First-principles data

Formula	Symmetry	Method	Result	measured
In3Al3Sb4As2	Cm	PBEsol	theoretical density 4.976 g cm⁻³; mean nearest-neighbour (NN) spacing 2.625 Å; unit-cell parameter a 16.23 Å; b 4.353 Å; unit-cell parameter c 10.43 Å; conventional unit cell angle β 105.8 °	-
spinel ZnSc₂Se₄	-	PBEsol	theoretical density 4.830 g cm⁻³; mean nearest-neighbour (NN) spacing 2.510 Å; unit-cell parameter a 10.90 Å; average distance between Zn and its 4 nearest neighbours 2.443 Å	a = 10.942 Å (powder XRD)